- Mo3Zn5Al4 (I4/mmm): r²SCAN density 6.97 g/cm³, energy above competing phases 25 meV/atom, cohesive energy 3.39 eV/atom, states at Fermi level 0.42 per eV per atom
- samarium sesquioxide (#148): r²SCAN (remark: 4f moments left out) magnetic moment 0.00 μB per atom
- CsUVO6 (#14): r²SCAN volume 17.6 Å³ per atom; vs measured: volume 17.35 Å³/atom (diffraction)
- Na2(NO2)(NO3) (#1): r²SCAN shear modulus 8 GPa, Young's modulus 22 GPa